First-principles data

CdAl4As4S in P1 by r2SCAN => volume 23.1 Å^3/atom
double perovskite La$_{2}$MgSnO$_{6}$ by r2SCAN => volume 13.0 Å^3/atom
LaAuSn in P6$_{3}$mc, #186 by r2SCAN => volume 26.4 Å^3/atom
kappa-phase Hf$_{9}$Mo$_{4}$Fe by r2SCAN => volume 19.5 Å^3/atom
NaLiCrO$_{4}$ in Cmcm, #63 by r²SCAN+U => volume 12.4 Å^3/atom
In$_{5}$As$_{3}$S$_{3}$ in Pmm2, #25 by HSEsol => volume 27.8 Å^3/atom
Ti$_{2}$Bi in I4/mmm, #139, no spin by r²SCAN+rVV10 => volume 20.1 Å^3/atom
GeSb$_{3}$S$_{6}$ in R3, #146 by r²SCAN+rVV10 => volume 26.9 Å^3/atom
HgGeTeO$_{6}$ in P312, #149 by r2SCAN => volume 12.4 Å^3/atom
Sc$_{2}$SeS$_{2}$ in Immm, #71 by r2SCAN => volume 22.9 Å^3/atom
MnV(P$_{2}$O$_{7}$)$_{2}$ in P1, #1 by r²SCAN+U => volume 12.7 Å^3/atom
Ti$_{3}$Sn$_{7}$O$_{20}$ in Cmmm, #65 by r2SCAN => volume 11.6 Å^3/atom
PbSnTeSe in R3m, #160 by HSE06+D3 => volume 29.1 Å^3/atom
Ti3GeO8 in C222 by r²SCAN+rVV10 => volume 11.1 Å^3/atom
GaTiF$_{6}$ in P$\bar{1}$, #2 by r²SCAN+U => volume 12.5 Å^3/atom
ScNiSi in Pnma by r2SCAN => volume 14.7 Å^3/atom; vs observed: volume = 14.81 Å³/atom (diffraction)
α-zirconium in P6$_{3}$/mmc, #194 by r2SCAN => volume 23.5 Å^3/atom; vs observed: volume = 23.28 Å³/atom (diffraction)
CsNdMnS$_{3}$ in Cmcm, #63 by r²SCAN+rVV10 => volume 28.8 Å^3/atom
Ti$_{2}$Re in P$\bar{3}$m1, #164 by r2SCAN => volume 15.7 Å^3/atom
Ga$_{3}$Te$_{2}$S$_{2}$ in C2/m, #12 by r2SCAN => volume 22.6 Å^3/atom
Zr$_{3}$SnN in Cmcm, #63 by r2SCAN => volume 18.4 Å^3/atom
La$_{6}$TcCo in P$\bar{3}$1m, #162 by r²SCAN+rVV10 => volume 31.1 Å^3/atom
CaMn2O4 in Pbcn by r²SCAN+U => volume 12.3 Å^3/atom; vs observed: CaMn2O4 (Pbcm): volume = 10.84 Å³/atom (280 K, diffraction)
Mg2Sn2As3P in C2 by r²SCAN+rVV10 => volume 26.7 Å^3/atom
Au5Cd8 in I-43m by r2SCAN => volume 19.2 Å^3/atom
Ru$_{2}$SiB$_{2}$ in I4/mmm, #139 by r2SCAN => volume 10.3 Å^3/atom
CdIn$_{2}$Se$_{2}$S$_{2}$ in F$\bar{4}$3m, #216 by r²SCAN+rVV10 => volume 24.7 Å^3/atom
1T-platinum disulphide in P$\bar{3}$m1, #164 by r²SCAN+rVV10 => volume 18.7 Å^3/atom; vs observed: volume = 18.26 Å³/atom (diffraction)
Sc$_{5}$Zr$_{4}$N$_{10}$ in C2/m, #12 by r2SCAN => volume 12.2 Å^3/atom
Hg2GeSiAs4 in I-4 by r²SCAN+rVV10 => volume 24.4 Å^3/atom
Ca2Sb2O7 in Fd-3m by r2SCAN => volume 12.6 Å^3/atom; vs observed: volume = 12.27 Å³/atom (diffraction)
HfTiN in P3m1 by r2SCAN => volume 14.0 Å^3/atom